Calculated properties

A film, in (010) orientation, of YAlO3 (yttrium aluminum oxide) (thickness: approx. 11 Å, indexing: ordered cell) was studied in HISS, where its computed direct band gap equals 6.110 eV.
monoclinic Hg2Zn2S3Se(0 1 0) surface [#8] (slab thickness = 8.0 Å) was studied in r2SCAN meta-GGA, where its computed direct band gap equals 1.781 eV.
monoclinic CaGeO3(0 0 1) surface [#15] (slab thickness = 10.7 Å) was studied in revTPSS, where its computed direct band gap equals 3.105 eV.
Within vdW-DF-cx, the (1 1 0) face of orthorhombic HfTiSe4 (hafnium titanium selenide) [#74] (slab thickness = 5.2 Å) is found to have a computed direct band gap of 1.015 eV.
Within HSEsol, the (1 1 0) face of monoclinic Tl2HgBr4 (thallium mercury bromide) [#12] (slab thickness = 8.4 Å) is found to have a computed direct band gap of 3.802 eV.
Within DFT-LDA, monoclinic CoSeBr [#12] is found to have a computed direct band gap of 0.250 eV.
Within optB88-vdW, the (0 0 1) face of monoclinic Tl2ZrBr6 (thallium zirconium bromide) [#12] (slab thickness = 12.2 Å) is found to have a computed direct band gap of 2.535 eV.
Within PBE0@PBE, β-cristobalite-type GeO2(1 1 0) surface [#122] (slab thickness = 7.2 Å) is found to have a computed direct band gap of 5.035 eV. Experiment gives bulk GeO2 (rutile, P42/mnm) a band gap of 4.6 eV (single crystal, spectroscopic ellipsometry).
trigonal GaBNP(11-20) surface [#156] (slab thickness = 7.9 Å) was studied in HSE06 hybrid DFT, where its computed direct band gap equals 2.182 eV.
Within HISS, the (110) surface of FrK2As [Fm-3m] (8.8 Å film) is found to have a computed direct band gap of 0.392 eV.
A 2D sheet of rhombohedral CaI2 (calcium iodide) [#166] (N = 2 layers) was studied in HSEsol, where its computed direct band gap equals 5.380 eV.
The (1 0 0) face of orthorhombic CdZn2S3 (cadmium zinc sulfide) [#44] (slab thickness = 9.7 Å) was studied in HISS, where its computed direct band gap equals 3.610 eV.